Relaxed structures from a DFT study of Au on Ge's site in GeO2 (P3121)

They can include metastable forms and reference structures, such as a clean host or a free molecule. Learned potentials proposed many of the starting structures, and made any amorphous part.

A periodic cell (1 Au, 23 Ge and 48 O atoms, charge +5), relaxed in DD-RSH-CAM with forces of up to 0.18 eV/Å left:
72
Lattice="-4.9875 -8.6387 0 -9.9751 0 0 0 0 -11.3487" pbc="T T T"
Ge -8.84 -6.272 -11.305
Ge -11.008 -1.911 -11.304
O -4.81 -4.294 -11.055
O -1.713 -0.4 -10.818
O -9.25 -4.796 -10.598
O -9.01 -7.658 -10.103
O -7.88 -0.438 -10.09
Au -10.826 -8.56 -10.015
O -11.069 -2.852 -9.879
O -6.345 -2.859 -9.801
Ge -2.692 -0.084 -9.449
Ge -10.211 -4.211 -9.291
Ge -5.415 -4.235 -9.248
O -8.409 -0.927 -9.184
O -3.712 -1.372 -8.968
O -6.257 -5.653 -8.942
O -11.314 -5.412 -8.791
O -11.349 -8.112 -8.266
O -6.884 -8.124 -8.082
O -4.234 -3.894 -8.104
O -9.09 -3.845 -8.043
Ge -6.166 -6.669 -7.532
Ge -11.112 -6.564 -7.535
Ge -3.645 -2.365 -7.545
O -4.549 -6.889 -7.068
O -9.464 -6.647 -7.049
O -2.049 -2.569 -6.98
Ge -8.719 -3.165 -6.545
O -7.055 -2.861 -6.525
O -4.558 -1.682 -6.277
O -12.039 -6.201 -6.16
O -6.983 -5.947 -6.189
O -9.596 -1.808 -6.028
Ge -13.663 -6.402 -5.663
Ge -8.595 -6.189 -5.683
Ge -1.29 -1.859 -5.62
Ge -6.051 -1.912 -5.481
O -9.188 -4.491 -5.273
O -1.885 -0.319 -5.191
O -4.22 -4.88 -5.01
O -6.655 -0.395 -5
O -13.87 -7.508 -4.371
O -8.751 -7.135 -4.271
O -11.371 -2.927 -4.247
O -5.907 -2.861 -4.038
Ge -7.788 -8.489 -3.83
Ge -5.267 -4.395 -3.78
Ge -10.311 -4.198 -3.828
Ge -7.763 -0.004 -3.741
O -11.188 -5.613 -3.481
O -3.776 -1.197 -3.284
O -8.538 -1.455 -3.241
O -6.403 -5.478 -3.132
O -9.333 -3.933 -2.461
O -6.839 -8.17 -2.437
O -12.025 -7.981 -2.327
O -4.167 -3.916 -2.261
Ge -11.291 -6.484 -2.001
Ge -3.473 -2.243 -2.02
Ge -6.351 -6.648 -1.852
Ge -8.587 -2.494 -1.9
O -7.028 -3.097 -1.371
O -4.701 -6.602 -1.35
O -9.817 -6.845 -1.218
O -2.045 -2.589 -1.211
Ge -3.875 -5.192 -0.942
O -12.204 -5.527 -0.831
O -9.415 -1.794 -0.568
O -7.219 -6.174 -0.451
O -4.515 -1.804 -0.52
O -5.636 -0.892 -0.461
Ge -5.969 -2.84 -0.115

A periodic cell (1 Au, 23 Ge and 48 O atoms, charge +4, net moment 3 μB), relaxed in DD-RSH-CAM with forces of up to 0.32 eV/Å left:
72
Lattice="-4.9875 -8.6387 0 -9.9751 0 0 0 0 -11.3487" pbc="T T T"
Ge -8.793 -6.345 -11.341
Ge -11.045 -1.972 -11.311
O -4.239 -4.507 -10.892
O -1.75 -0.472 -10.815
O -9.33 -4.858 -10.718
O -8.962 -7.57 -10.064
O -6.221 -2.885 -10.047
O -11.134 -2.963 -9.908
Au -11.044 -8.455 -9.604
Ge -5.242 -4.228 -9.51
Ge -2.714 -0.03 -9.473
Ge -10.231 -4.306 -9.375
O -8.516 -0.051 -9.189
O -8.949 -1.128 -9.078
O -6.207 -5.555 -9.042
O -3.775 -1.242 -8.883
O -11.278 -5.57 -8.798
O -6.775 -8.071 -8.17
O -4.301 -3.835 -8.144
O -9.174 -4.006 -8.046
O -11.278 -8.128 -7.69
Ge -6.086 -6.582 -7.669
Ge -3.684 -2.353 -7.561
Ge -11.086 -6.357 -7.3
O -4.468 -6.777 -7.134
O -2.074 -2.588 -7.029
O -9.455 -6.677 -6.936
Ge -8.676 -3.26 -6.615
O -7.021 -2.931 -6.615
O -6.898 -5.965 -6.262
O -4.569 -1.687 -6.251
O -9.564 -1.904 -6.117
O -12.085 -5.908 -6.039
Ge -3.758 -6.265 -5.657
Ge -1.255 -1.938 -5.676
Ge -8.446 -6.243 -5.632
Ge -6.077 -1.976 -5.511
O -9.065 -4.545 -5.278
O -1.776 -0.389 -5.196
O -6.83 -0.489 -5.149
O -4.334 -4.78 -5.021
O -13.883 -7.427 -4.412
O -11.323 -3.052 -4.35
O -8.62 -7.243 -4.274
O -5.992 -2.851 -4.023
Ge -10.219 -4.24 -3.85
Ge -7.684 -8.622 -3.811
Ge -7.842 -0.017 -3.843
Ge -5.286 -4.352 -3.686
O -10.961 -5.735 -3.57
O -3.627 -1.362 -3.338
O -8.764 -1.341 -3.259
O -6.417 -5.498 -3.138
O -11.879 -8.1 -2.531
O -9.288 -3.897 -2.478
O -6.759 -8.218 -2.428
O -4.123 -4.015 -2.272
Ge -11.146 -6.626 -2.109
Ge -6.305 -6.675 -1.865
Ge -8.659 -2.4 -1.923
Ge -3.476 -2.321 -1.947
O -7.047 -2.82 -1.456
O -4.642 -6.661 -1.422
O -9.694 -6.994 -1.29
O -1.937 -2.637 -1.309
O -12.072 -5.671 -0.991
Ge -3.744 -5.304 -0.948
O -4.483 -1.774 -0.681
O -7.169 -6.171 -0.476
O -9.429 -1.788 -0.514
Ge -6.072 -2.188 -0.244
O -6.539 -0.417 -0.052

A periodic cell (1 Au, 23 Ge and 48 O atoms, charge +4, net moment 1 μB), relaxed in DD-RSH-CAM with forces of up to 0.23 eV/Å left:
72
Lattice="-4.9875 -8.6387 0 -9.9751 0 0 0 0 -11.3487" pbc="T T T"
Ge -8.791 -6.346 -11.338
Ge -11.048 -1.973 -11.309
O -4.236 -4.501 -10.895
O -1.755 -0.474 -10.812
O -9.327 -4.853 -10.724
O -8.967 -7.56 -10.061
O -6.216 -2.877 -10.055
O -11.131 -2.964 -9.903
Au -11.1 -8.458 -9.604
Ge -5.243 -4.222 -9.514
Ge -2.727 -0.024 -9.475
Ge -10.228 -4.31 -9.378
O -8.49 -0.037 -9.19
O -8.933 -1.105 -9.068
O -6.204 -5.554 -9.049
O -3.789 -1.239 -8.89
O -11.27 -5.577 -8.8
O -6.781 -8.066 -8.174
O -4.306 -3.831 -8.143
O -9.172 -4.015 -8.044
O -11.333 -8.114 -7.667
Ge -6.088 -6.579 -7.673
Ge -3.691 -2.346 -7.565
Ge -11.079 -6.349 -7.294
O -4.472 -6.782 -7.131
O -2.081 -2.578 -7.035
O -9.461 -6.692 -6.91
Ge -8.676 -3.264 -6.615
O -7.022 -2.93 -6.612
O -6.901 -5.956 -6.269
O -4.578 -1.679 -6.256
O -9.567 -1.907 -6.126
O -12.087 -5.882 -6.046
Ge -3.754 -6.262 -5.66
Ge -1.256 -1.939 -5.681
Ge -8.442 -6.242 -5.625
Ge -6.077 -1.979 -5.504
O -9.062 -4.547 -5.276
O -1.764 -0.388 -5.194
O -6.821 -0.489 -5.135
O -4.338 -4.779 -5.025
O -13.865 -7.414 -4.404
O -11.324 -3.057 -4.36
O -8.607 -7.241 -4.264
O -5.994 -2.859 -4.02
Ge -10.22 -4.241 -3.854
Ge -7.673 -8.624 -3.809
Ge -7.836 -0.015 -3.834
Ge -5.282 -4.359 -3.683
O -10.965 -5.735 -3.571
O -3.614 -1.369 -3.348
O -8.761 -1.34 -3.256
O -6.411 -5.505 -3.135
O -11.87 -8.104 -2.519
O -9.292 -3.897 -2.479
O -6.745 -8.224 -2.427
O -4.117 -4.023 -2.277
Ge -11.141 -6.624 -2.109
Ge -3.469 -2.332 -1.958
Ge -6.301 -6.68 -1.86
Ge -8.661 -2.401 -1.92
O -7.05 -2.831 -1.461
O -4.639 -6.666 -1.41
O -9.688 -6.992 -1.293
O -1.935 -2.645 -1.307
O -12.069 -5.674 -0.989
Ge -3.742 -5.308 -0.944
O -4.481 -1.779 -0.702
O -7.167 -6.178 -0.474
O -9.432 -1.79 -0.511
Ge -6.065 -2.194 -0.26
O -6.567 -0.438 -0.07

A periodic cell (1 Au, 23 Ge and 48 O atoms, net moment 1 μB), relaxed in DD-RSH-CAM with forces of up to 0.19 eV/Å left:
72
Lattice="-4.9875 -8.6387 0 -9.9751 0 0 0 0 -11.3487" pbc="T T T"
Ge -11.155 -2.047 -11.339
Ge -6.021 -1.834 -11.34
O -9.277 -4.825 -10.788
O -1.739 -0.525 -10.795
O -6.321 -0.183 -10.831
O -13.961 -7.932 -10.683
O -4.269 -4.998 -10.701
O -6.162 -2.973 -10.055
O -8.637 -7.355 -9.998
O -11.335 -3.164 -10.037
Ge -10.261 -4.372 -9.455
Ge -5.246 -4.313 -9.473
Ge -2.664 0.001 -9.451
Au -12.593 -8.471 -9.445
O -6.318 -5.506 -8.856
O -3.653 -1.283 -8.907
O -11.135 -5.707 -8.821
O -9.236 -3.668 -8.258
O -8.965 -0.759 -8.344
O -6.693 -8.14 -8.111
O -4.268 -3.839 -8.139
O -11.296 -8.453 -7.992
Ge -6.125 -6.619 -7.56
Ge -3.635 -2.353 -7.576
Ge -10.952 -6.831 -7.506
Ge -8.695 -2.281 -7.442
O -4.465 -6.793 -7.134
O -9.323 -6.805 -6.996
O -2.045 -2.617 -6.975
O -7.06 -2.541 -7.041
O -11.922 -6.212 -6.213
O -4.524 -1.723 -6.246
O -6.904 -6.049 -6.134
O -9.55 -1.858 -6.03
Ge -13.563 -6.311 -5.727
Ge -6.135 -1.936 -5.713
Ge -8.527 -6.221 -5.597
Ge -1.223 -2.022 -5.591
O -4.169 -4.805 -5.14
O -9.202 -4.736 -5.079
O -6.785 -0.479 -5.104
O -1.798 -0.485 -5.115
O -13.768 -7.418 -4.429
O -6.197 -3.047 -4.411
O -8.717 -7.331 -4.304
O -11.271 -3.09 -4.253
Ge -5.213 -4.331 -3.855
Ge -7.77 -0.001 -3.777
Ge -2.759 0 -3.778
Ge -10.177 -4.306 -3.723
O -6.339 -5.528 -3.345
O -3.749 -1.29 -3.255
O -11.169 -5.589 -3.182
O -8.78 -1.233 -3.139
O -11.767 -8.154 -2.465
O -6.775 -8.147 -2.456
O -4.275 -3.866 -2.488
O -9.158 -3.841 -2.422
Ge -6.214 -6.594 -2.003
Ge -11.137 -6.683 -1.859
Ge -3.609 -2.389 -1.943
Ge -8.611 -2.328 -1.823
O -4.552 -6.676 -1.635
O -1.992 -2.596 -1.406
O -9.531 -6.936 -1.317
O -6.979 -2.404 -1.303
O -7.043 -6.026 -0.608
O -4.411 -1.774 -0.557
O -12.069 -6.101 -0.538
O -9.504 -1.902 -0.425
Ge -3.74 -6.432 -0.148
Ge -8.627 -6.304 -0.001

A periodic cell (1 Au, 23 Ge and 48 O atoms, charge +1), relaxed in r2SCAN with forces of up to 0.50 eV/Å left:
72
Lattice="-4.9875 -8.6387 0 -9.9751 0 0 0 0 -11.3487" pbc="T T T"
Ge -8.81 -6.313 -11.299
Ge -1.114 -1.927 -11.325
O -1.806 -0.365 -10.873
O -9.349 -4.732 -10.792
O -4.233 -4.557 -10.819
O -9.046 -7.489 -9.963
O -6.344 -2.865 -10.011
O -11.322 -2.956 -9.912
Au -11.475 -8.478 -9.455
Ge -5.325 -4.198 -9.48
Ge -7.761 -8.625 -9.442
Ge -10.307 -4.29 -9.37
O -8.751 -1.48 -9.131
O -8.403 -0.115 -9.057
O -6.327 -5.563 -8.991
O -3.808 -1.304 -8.919
O -11.296 -5.629 -8.818
O -6.727 -8.158 -8.094
O -4.292 -3.914 -8.077
O -9.228 -3.903 -8.03
Ge -6.039 -6.609 -7.592
Ge -8.546 -2.362 -7.55
O -11.322 -8.228 -7.52
Ge -3.588 -2.395 -7.548
Ge -10.935 -6.544 -7.327
O -4.327 -6.776 -7.21
O -9.191 -6.552 -7.062
O -1.897 -2.63 -7.124
O -6.883 -2.628 -7.047
O -9.392 -1.601 -6.205
O -6.696 -5.997 -6.056
O -4.366 -1.736 -6.108
O -11.876 -5.817 -6.024
Ge -13.552 -6.243 -5.703
Ge -11.049 -1.953 -5.713
Ge -8.386 -6.13 -5.569
Ge -6.05 -1.927 -5.647
O -1.73 -0.391 -5.233
O -4.207 -4.714 -5.063
O -6.706 -0.405 -5.106
O -8.984 -4.57 -5.019
O -13.893 -7.396 -4.405
O -8.747 -7.323 -4.305
O -11.264 -3.021 -4.327
O -6.212 -2.97 -4.206
Ge -2.785 -0.077 -3.871
Ge -5.336 -4.411 -3.775
Ge -10.229 -4.339 -3.785
Ge -7.874 -0.074 -3.845
O -11.236 -5.738 -3.444
O -3.789 -1.458 -3.385
O -8.871 -1.433 -3.344
O -6.493 -5.597 -3.205
O -6.839 -8.365 -2.399
O -11.91 -8.264 -2.441
O -4.193 -4.094 -2.273
O -9.399 -3.995 -2.268
Ge -11.188 -6.745 -1.996
Ge -6.353 -6.772 -1.868
Ge -8.666 -2.44 -1.901
Ge -3.567 -2.366 -1.906
O -4.63 -6.818 -1.454
O -6.985 -2.779 -1.481
O -9.572 -7.011 -1.374
O -1.937 -2.68 -1.372
Ge -3.787 -5.392 -0.907
O -12.077 -5.795 -0.772
O -4.455 -1.777 -0.542
O -9.442 -1.679 -0.511
O -7.117 -6.15 -0.415
Ge -6.187 -1.913 -0.167
O -6.743 -0.267 -0.004

A periodic cell (24 Ge and 48 O atoms), relaxed in HSE06:
72
Lattice="-4.9875 -8.6387 0 -9.9751 0 0 0 0 -11.3487" pbc="T T T"
O -9.228 -4.698 -10.849
O -4.241 -4.698 -10.849
O -6.734 -0.379 -10.849
O -1.747 -0.379 -10.849
O -13.76 -7.313 -9.953
O -8.772 -7.313 -9.953
O -11.266 -2.994 -9.953
O -6.278 -2.994 -9.953
Ge -10.233 -4.319 -9.457
Ge -5.245 -4.319 -9.457
Ge -7.739 0 -9.457
Ge -2.752 0 -9.457
O -11.264 -5.645 -8.961
O -6.277 -5.645 -8.961
O -8.771 -1.326 -8.961
O -3.783 -1.326 -8.961
O -11.724 -8.26 -8.062
O -6.737 -8.26 -8.062
O -9.231 -3.94 -8.062
O -4.243 -3.94 -8.062
Ge -11.093 -6.703 -7.566
Ge -6.106 -6.703 -7.566
Ge -8.599 -2.383 -7.566
Ge -3.612 -2.383 -7.566
O -9.429 -6.934 -7.069
O -4.442 -6.934 -7.069
O -6.936 -2.615 -7.069
O -1.948 -2.615 -7.069
O -11.925 -6.023 -6.174
O -6.937 -6.023 -6.174
O -9.431 -1.704 -6.174
O -4.443 -1.704 -6.174
Ge -8.6 -6.256 -5.674
Ge -3.612 -6.256 -5.674
Ge -6.106 -1.936 -5.674
Ge -1.119 -1.936 -5.674
O -9.228 -4.698 -5.175
O -4.241 -4.698 -5.175
O -6.734 -0.379 -5.175
O -1.747 -0.379 -5.175
O -13.76 -7.313 -4.279
O -8.772 -7.313 -4.279
O -11.266 -2.994 -4.279
O -6.278 -2.994 -4.279
Ge -10.233 -4.319 -3.783
Ge -5.245 -4.319 -3.783
Ge -7.739 0 -3.783
Ge -2.752 0 -3.783
O -11.264 -5.645 -3.287
O -6.277 -5.646 -3.287
O -8.771 -1.326 -3.287
O -3.783 -1.326 -3.287
O -11.725 -8.26 -2.388
O -6.737 -8.26 -2.388
O -9.231 -3.94 -2.388
O -4.243 -3.941 -2.388
Ge -11.093 -6.703 -1.892
Ge -6.106 -6.703 -1.892
Ge -8.599 -2.383 -1.892
Ge -3.612 -2.383 -1.892
O -9.429 -6.934 -1.394
O -4.442 -6.934 -1.394
O -6.936 -2.615 -1.394
O -1.948 -2.615 -1.394
O -11.925 -6.023 -0.5
O -6.937 -6.023 -0.5
O -9.431 -1.704 -0.5
O -4.443 -1.704 -0.5
Ge -8.6 -6.256 0
Ge -3.613 -6.256 0
Ge -6.106 -1.936 0
Ge -1.119 -1.936 0

A periodic cell (1 Au, 23 Ge and 48 O atoms, charge +4, atomic moments summing to 2.6 μB), relaxed in HSE06 with forces of up to 0.19 eV/Å left:
72
Lattice="-4.9875 -8.6387 0 -9.9751 0 0 0 0 -11.3487" pbc="T T T"
O -1.755 -0.364 -10.88
O -9.409 -4.771 -10.8
O -4.248 -4.494 -10.835
O -9.101 -7.587 -10.021
O -6.284 -2.77 -9.987
O -11.24 -2.876 -9.889
Au -10.987 -8.437 -9.584
Ge -5.349 -4.199 -9.489
Ge -2.735 -0.07 -9.466
Ge -10.319 -4.269 -9.387
O -8.654 -1.268 -9.204
O -8.233 -0.142 -9.162
O -6.352 -5.569 -9.059
O -3.829 -1.329 -8.947
O -11.341 -5.609 -8.846
O -6.8 -8.135 -8.109
O -9.144 -3.955 -8.122
O -4.381 -3.924 -8.056
O -11.08 -8.186 -7.714
Ge -6.076 -6.594 -7.656
Ge -3.684 -2.412 -7.546
Ge -11.025 -6.409 -7.315
O -4.391 -6.82 -7.213
O -2.013 -2.641 -7.082
O -9.305 -6.562 -7.046
O -6.981 -2.891 -6.739
Ge -8.68 -3.205 -6.645
O -9.535 -1.777 -6.156
O -4.484 -1.653 -6.183
O -6.774 -5.954 -6.149
O -12.001 -5.894 -6.008
Ge -3.729 -6.238 -5.687
Ge -1.256 -1.891 -5.687
Ge -8.402 -6.201 -5.602
Ge -6.07 -1.956 -5.528
O -9.065 -4.49 -5.258
O -6.835 -0.415 -5.219
O -1.821 -0.304 -5.238
O -4.31 -4.694 -5.084
O -13.954 -7.371 -4.374
O -11.364 -2.983 -4.303
O -8.755 -7.223 -4.242
O -6.138 -2.893 -4.031
Ge -7.899 -0.031 -3.874
Ge -7.781 -8.638 -3.812
Ge -10.261 -4.225 -3.801
Ge -5.322 -4.391 -3.703
O -11.139 -5.697 -3.53
O -3.756 -1.419 -3.393
O -8.846 -1.411 -3.345
O -6.468 -5.585 -3.163
O -11.906 -8.216 -2.495
O -6.832 -8.326 -2.368
O -9.257 -3.978 -2.404
O -4.131 -4.086 -2.264
Ge -11.189 -6.69 -2.079
Ge -3.469 -2.368 -1.962
Ge -8.623 -2.409 -1.921
Ge -6.331 -6.747 -1.828
O -6.959 -2.772 -1.465
O -9.614 -7.032 -1.397
O -4.634 -6.793 -1.371
O -1.849 -2.674 -1.411
Ge -3.768 -5.374 -0.88
O -12.056 -5.763 -0.831
O -4.352 -1.784 -0.582
O -9.372 -1.717 -0.484
O -7.152 -6.17 -0.382
Ge -6.043 -2.013 -0.215
Ge -8.847 -6.304 -0.018
Ge -11.046 -1.923 -0.01
O -6.453 -0.25 -0.001

A periodic cell (1 Au, 23 Ge and 48 O atoms, charge +3, atomic moments summing to 1.7 μB), relaxed in HSE06 with forces of up to 0.15 eV/Å left:
72
Lattice="-4.9875 -8.6387 0 -9.9751 0 0 0 0 -11.3487" pbc="T T T"
Ge -8.733 -6.28 -11.33
Ge -11.027 -1.925 -11.328
O -1.741 -0.371 -10.872
O -9.357 -4.732 -10.835
O -4.138 -4.567 -10.805
O -8.947 -7.435 -9.985
O -6.305 -2.904 -10.033
O -11.217 -2.902 -9.877
Au -11.346 -8.518 -9.525
Ge -5.298 -4.256 -9.51
Ge -2.754 -0.005 -9.479
Ge -10.28 -4.302 -9.408
O -8.761 -0.013 -9.436
O -6.268 -5.647 -9.077
O -3.839 -1.292 -8.973
O -11.338 -5.599 -8.862
O -9.204 -0.975 -8.868
O -6.754 -8.194 -8.096
O -9.107 -4.018 -8.12
O -4.368 -3.909 -8.065
O -11.514 -8.199 -7.677
Ge -6.063 -6.644 -7.645
Ge -3.687 -2.376 -7.587
Ge -11.097 -6.498 -7.367
O -4.388 -6.837 -7.157
O -2.023 -2.626 -7.091
O -9.389 -6.729 -7.038
Ge -8.666 -3.235 -6.655
O -6.969 -2.909 -6.708
O -6.831 -5.959 -6.194
O -4.478 -1.636 -6.2
O -9.525 -1.82 -6.125
O -11.978 -5.823 -6.036
Ge -8.458 -6.255 -5.662
Ge -3.68 -6.212 -5.673
Ge -1.257 -1.906 -5.693
Ge -6.058 -1.938 -5.531
O -9.083 -4.527 -5.3
O -6.809 -0.408 -5.171
O -1.79 -0.314 -5.222
O -4.309 -4.672 -5.104
O -13.889 -7.323 -4.333
O -11.374 -3.004 -4.31
O -8.731 -7.228 -4.243
O -6.094 -2.861 -4.019
Ge -7.75 -8.627 -3.799
Ge -10.252 -4.238 -3.829
Ge -7.856 -0.001 -3.826
Ge -5.294 -4.37 -3.708
O -11.086 -5.728 -3.539
O -3.728 -1.402 -3.365
O -8.842 -1.354 -3.298
O -6.425 -5.581 -3.194
O -11.821 -8.205 -2.474
O -9.233 -3.959 -2.454
O -6.779 -8.307 -2.374
O -4.086 -4.091 -2.273
Ge -11.079 -6.69 -2.057
Ge -8.607 -2.406 -1.911
Ge -3.446 -2.365 -1.94
Ge -6.27 -6.724 -1.846
O -6.945 -2.797 -1.489
O -9.491 -6.982 -1.402
O -4.563 -6.797 -1.418
O -1.819 -2.66 -1.404
O -11.979 -5.74 -0.853
Ge -3.697 -5.384 -0.9
O -4.35 -1.856 -0.555
O -9.351 -1.736 -0.463
O -7.052 -6.069 -0.427
Ge -6.058 -2.042 -0.203
O -6.461 -0.315 -0.007

A periodic cell (1 Au, 23 Ge and 48 O atoms, charge +2, atomic moments summing to 2.6 μB), relaxed in HSE06 with forces of up to 0.28 eV/Å left:
72
Lattice="-4.9875 -8.6387 0 -9.9751 0 0 0 0 -11.3487" pbc="T T T"
Ge -8.637 -6.225 -11.325
Ge -11.044 -1.932 -11.315
O -9.323 -4.69 -10.862
O -1.735 -0.372 -10.855
O -4.037 -4.594 -10.794
O -6.312 -3.032 -10.077
O -8.769 -7.288 -9.942
O -11.282 -2.974 -9.92
Au -11.667 -8.592 -9.508
Ge -7.73 -8.612 -9.458
Ge -5.24 -4.302 -9.532
Ge -10.277 -4.322 -9.435
O -14.337 -8.623 -9.232
O -6.164 -5.725 -9.097
O -3.792 -1.303 -9.01
O -11.322 -5.61 -8.887
O -9.525 -1.117 -8.835
O -9.11 -4.021 -8.138
O -4.354 -3.905 -8.07
O -6.811 -8.196 -8.007
O -11.683 -8.237 -7.654
Ge -6.05 -6.663 -7.617
Ge -3.672 -2.362 -7.621
Ge -11.116 -6.593 -7.44
O -4.396 -6.851 -7.078
O -9.41 -6.814 -7.053
O -2.013 -2.612 -7.095
Ge -8.667 -3.222 -6.692
O -6.972 -2.89 -6.741
O -6.868 -5.91 -6.229
O -4.465 -1.645 -6.216
O -11.927 -5.804 -6.1
O -9.518 -1.842 -6.073
Ge -8.488 -6.264 -5.707
Ge -3.602 -6.194 -5.658
Ge -1.263 -1.913 -5.685
Ge -6.052 -1.931 -5.563
O -9.089 -4.53 -5.342
O -6.785 -0.412 -5.15
O -1.774 -0.32 -5.191
O -4.229 -4.646 -5.099
O -13.788 -7.269 -4.282
O -8.703 -7.207 -4.251
O -11.387 -3.023 -4.314
O -6.091 -2.877 -4.062
Ge -10.231 -4.241 -3.866
Ge -12.78 -8.62 -3.788
Ge -7.746 -8.612 -3.782
Ge -5.247 -4.354 -3.727
O -11.041 -5.739 -3.549
O -6.347 -5.613 -3.263
O -3.739 -1.374 -3.341
O -8.828 -1.284 -3.238
O -11.691 -8.212 -2.483
O -9.21 -3.935 -2.499
O -6.769 -8.283 -2.361
O -4.084 -4.077 -2.261
Ge -10.994 -6.684 -2.051
Ge -6.217 -6.702 -1.874
Ge -8.592 -2.398 -1.898
Ge -3.486 -2.338 -1.904
O -6.932 -2.792 -1.492
O -9.409 -6.953 -1.387
O -4.511 -6.795 -1.429
O -1.846 -2.622 -1.41
O -11.92 -5.715 -0.887
Ge -3.64 -5.386 -0.907
O -6.98 -5.958 -0.495
O -4.389 -1.836 -0.527
O -9.367 -1.772 -0.448
Ge -6.104 -2.017 -0.154
O -6.629 -0.349 -0.001

A periodic cell (1 Au, 23 Ge and 48 O atoms, charge +1), relaxed in HSE06 with forces of up to 0.14 eV/Å left:
72
Lattice="-4.9875 -8.6387 0 -9.9751 0 0 0 0 -11.3487" pbc="T T T"
Ge -8.859 -6.345 -11.307
Ge -1.101 -1.902 -11.325
O -1.809 -0.356 -10.864
O -9.387 -4.779 -10.784
O -4.222 -4.593 -10.781
O -6.344 -2.877 -10.057
O -9.098 -7.55 -9.987
O -11.293 -2.93 -9.923
Au -11.388 -8.444 -9.503
Ge -5.333 -4.18 -9.472
Ge -7.768 -8.632 -9.441
Ge -10.298 -4.263 -9.368
O -8.693 -1.373 -9.12
O -8.309 -0.049 -9.128
O -6.335 -5.532 -8.976
O -3.77 -1.323 -8.901
O -11.307 -5.56 -8.773
O -6.753 -8.115 -8.113
O -4.334 -3.887 -8.057
O -9.183 -3.826 -8.09
O -11.261 -8.201 -7.575
Ge -6.054 -6.585 -7.591
Ge -8.522 -2.299 -7.571
Ge -3.58 -2.4 -7.529
Ge -10.942 -6.522 -7.324
O -4.352 -6.762 -7.198
O -9.203 -6.491 -7.071
O -1.902 -2.66 -7.092
O -6.877 -2.607 -7.053
O -9.398 -1.614 -6.211
O -6.713 -6.009 -6.051
O -4.363 -1.738 -6.1
O -11.885 -5.878 -5.993
Ge -13.569 -6.256 -5.694
Ge -11.038 -1.977 -5.701
Ge -8.398 -6.145 -5.569
Ge -6.041 -1.948 -5.647
O -1.734 -0.431 -5.214
O -6.728 -0.438 -5.129
O -4.203 -4.741 -5.026
O -9.002 -4.608 -4.992
O -13.906 -7.426 -4.423
O -8.756 -7.364 -4.336
O -11.244 -3.034 -4.315
O -6.197 -2.999 -4.22
Ge -7.886 -0.09 -3.871
Ge -2.792 -0.099 -3.87
Ge -5.335 -4.428 -3.754
Ge -10.225 -4.348 -3.758
O -11.268 -5.707 -3.406
O -3.782 -1.48 -3.365
O -8.88 -1.437 -3.351
O -6.491 -5.597 -3.176
O -11.92 -8.269 -2.481
O -6.858 -8.351 -2.41
O -9.376 -3.989 -2.264
O -4.191 -4.115 -2.247
Ge -11.225 -6.757 -1.997
Ge -6.38 -6.773 -1.852
Ge -8.668 -2.429 -1.908
Ge -3.539 -2.388 -1.899
O -6.985 -2.741 -1.501
O -9.604 -7.006 -1.398
O -4.674 -6.812 -1.423
O -1.909 -2.659 -1.374
Ge -3.81 -5.408 -0.878
O -12.11 -5.829 -0.769
O -4.434 -1.848 -0.533
O -9.436 -1.667 -0.521
O -7.17 -6.182 -0.406
Ge -6.17 -1.904 -0.189
O -6.651 -0.247 -0.038

A periodic cell (1 Au, 23 Ge and 48 O atoms, atomic moments summing to 0.9 μB), relaxed in HSE06 with forces of up to 0.21 eV/Å left:
72
Lattice="-4.9875 -8.6387 0 -9.9751 0 0 0 0 -11.3487" pbc="T T T"
Ge -11.107 -1.992 -11.329
O -6.355 -0.128 -10.977
O -1.743 -0.42 -10.858
O -9.303 -4.745 -10.843
O -4.244 -4.895 -10.748
O -13.954 -7.923 -10.577
O -8.755 -7.329 -9.952
O -11.371 -3.067 -9.958
O -6.234 -2.913 -10.033
Ge -5.292 -4.299 -9.476
Au -7.545 -0.002 -9.452
Ge -2.715 0.001 -9.457
Ge -10.28 -4.341 -9.44
O -6.385 -5.57 -8.954
O -3.76 -1.317 -8.97
O -11.229 -5.719 -8.878
O -8.968 -0.711 -8.329
O -9.221 -3.745 -8.176
O -6.738 -8.214 -8.052
O -4.315 -3.898 -8.07
O -11.33 -8.511 -7.939
Ge -6.121 -6.645 -7.582
Ge -3.636 -2.366 -7.57
Ge -10.957 -6.806 -7.513
Ge -8.678 -2.236 -7.464
O -4.41 -6.774 -7.208
O -9.273 -6.834 -7.069
O -7 -2.592 -7.081
O -1.984 -2.636 -7.038
O -11.875 -6.184 -6.152
O -4.472 -1.667 -6.19
O -6.851 -6.002 -6.113
O -9.47 -1.881 -5.939
Ge -13.575 -6.272 -5.731
Ge -6.137 -1.92 -5.704
Ge -8.522 -6.195 -5.614
Ge -1.2 -1.999 -5.596
O -4.158 -4.703 -5.177
O -6.813 -0.403 -5.154
O -1.792 -0.407 -5.169
O -9.236 -4.672 -5.144
O -13.871 -7.372 -4.392
O -8.791 -7.297 -4.273
O -6.259 -2.999 -4.324
O -11.365 -3.064 -4.211
Ge -7.777 -8.637 -3.786
Ge -5.232 -4.327 -3.835
Ge -7.834 -0.001 -3.783
Ge -10.221 -4.309 -3.729
O -6.374 -5.575 -3.358
O -3.797 -1.345 -3.304
O -11.247 -5.638 -3.241
O -8.882 -1.27 -3.174
O -11.804 -8.237 -2.409
O -6.787 -8.229 -2.397
O -4.25 -3.961 -2.418
O -9.151 -3.935 -2.383
Ge -6.186 -6.64 -1.973
Ge -3.533 -2.438 -1.955
Ge -11.127 -6.719 -1.865
Ge -8.589 -2.366 -1.831
O -4.481 -6.764 -1.631
O -1.864 -2.634 -1.45
O -9.46 -6.972 -1.384
O -6.887 -2.458 -1.415
O -11.99 -6.047 -0.488
O -6.975 -6.004 -0.533
O -4.288 -1.787 -0.507
O -9.396 -1.867 -0.351
Ge -13.668 -6.407 -0.104
Ge -5.97 -1.832 -0.055
Ge -8.626 -6.277 -0.001
